{"compound": "BeCdO₂", "space_group": "I4̄2d", "method": "PBEsol+U", "volume [Å³/atom]": 10.4}
{"compound": "SnTeSe₄", "space_group": "C2/m", "method": "PET-MAD-S 1.6+D3(BJ) (machine-learned potential)", "volume [Å³/atom]": 26.8}
{"compound": "ZnY₂GeN₄", "space_group": "I4̄2m", "method": "N12", "volume [Å³/atom]": 14.4}
{"compound": "NbCo2Pt", "space_group": "Fm-3m", "method": "r²SCAN", "volume [Å³/atom]": 13.9}
{"compound": "MnIrCoAl", "space_group": "P4/nmm", "system": "+0.8% uniaxial strain along [001]", "method": "rVV10", "volume [Å³/atom]": 13.1}
{"compound": "AgW3", "space_group": "Fm-3m", "method": "AM05", "volume [Å³/atom]": 15.8}
{"compound": "GeH₃Cl", "space_group": "Cmc2₁", "system": "under an applied pressure of 2 GPa", "method": "r2SCAN+D3(BJ)-ATM", "volume [Å³/atom]": 13.8}
{"compound": "HfMo₆P₄", "space_group": "P6̄m2", "system": "under an applied pressure of 3 GPa", "method": "HSEsol", "volume [Å³/atom]": 14.1}
{"compound": "BaGa2GeO6", "space_group": "R3", "system": "R3 order with 33% unlike pairs", "method": "HSE", "volume [Å³/atom]": 14.3}
{"compound": "Li₄Zn₃", "space_group": "R3̄m", "system": "initial structure: C2/m", "method": "PET-OMAD-S (machine-learned potential)", "volume [Å³/atom]": 14.3}
{"compound": "Rh3Pd", "space_group": "Imm2", "method": "MACE-MPA-0 (machine-learned potential)", "volume [Å³/atom]": 14.4}
{"compound": "Ga₂Al₂BAs₅", "space_group": "P1", "system": "P1-ordered, unlike-pair fraction 53%", "method": "r²SCAN", "volume [Å³/atom]": 20.8}
{"compound": "CSi₇", "space_group": "I4̄2m", "method": "r²SCAN", "volume [Å³/atom]": 17.1}
{"compound": "ScIn₃AlN₅", "space_group": "Imm2", "system": "+3% biaxial strain parallel to (001)", "method": "r2SCAN+SOC", "volume [Å³/atom]": 14.4}
{"compound": "C₁₀H₁₂N₂O₄", "space_group": "P1̄", "measured": "volume = 9.23 Å³/atom (294 K, diffraction)", "method": "r2SCAN+D3(BJ)", "volume [Å³/atom]": 8.6}
{"compound": "LuAgS₂", "space_group": "I4₁md", "method": "r²SCAN", "volume [Å³/atom]": 21.0}
{"compound": "anti-La2O3-type Mg₃N₂", "system": "+3% biaxial strain parallel to (112̄0)", "method": "r²SCAN", "volume [Å³/atom]": 11.9}
{"compound": "LiIrSi₂O₆", "space_group": "R3", "method": "r²SCAN", "volume [Å³/atom]": 8.6}
{"compound": "HgMgSe₂", "space_group": "R3m", "method": "r²SCAN", "volume [Å³/atom]": 27.9}
{"compound": "Pb₃Ge₁₂Si", "space_group": "R3m", "method": "GGA-PBEsol", "volume [Å³/atom]": 25.8}
{"compound": "NaSbSe₂", "space_group": "C2/c", "method": "MACE-MPA-0 (machine-learned potential)", "volume [Å³/atom]": 27.9}
{"compound": "BaLa₂O₄", "space_group": "Cmcm", "system": "under uniaxial strain of +0.75% in the [100] direction", "method": "GGA-PBEsol", "volume [Å³/atom]": 17.9}
{"compound": "alpha-Sn", "measured": "volume = 34.19 Å³/atom (diffraction)", "method": "r²SCAN", "volume [Å³/atom]": 35.4}
{"compound": "HfAu₈", "space_group": "I4/mmm", "method": "r²SCAN", "volume [Å³/atom]": 17.9}
{"compound": "Ge2Sn7C", "space_group": "Imm2", "method": "r²SCAN", "volume [Å³/atom]": 28.5}
{"compound": "TiFeCoIn", "space_group": "F4̄3m", "method": "PET-OMat-S (machine-learned potential)", "volume [Å³/atom]": 13.9}
{"compound": "Ga₅Al₃P₈", "space_group": "Amm2", "method": "PET-OMAD-S (machine-learned potential)", "volume [Å³/atom]": 20.2}
{"compound": "Hg₃MgS₄", "space_group": "Amm2", "method": "CHGNet 0.3.0 (machine-learned potential)", "volume [Å³/atom]": 26.1}
{"compound": "ZrFePb₂O₆", "space_group": "Fm3̄m", "method": "SevenNet-0 (machine-learned potential)", "volume [Å³/atom]": 13.4}
{"compound": "La4Zn4Al3In", "space_group": "Pm", "method": "HISS", "volume [Å³/atom]": 23.9}
{"compound": "PdCu₂Cd₂", "space_group": "R3̄m", "method": "r2SCAN+D3(BJ)", "volume [Å³/atom]": 15.2}
{"compound": "LaBiCu₂O₄", "space_group": "P3̄m1", "method": "WC", "volume [Å³/atom]": 17.7}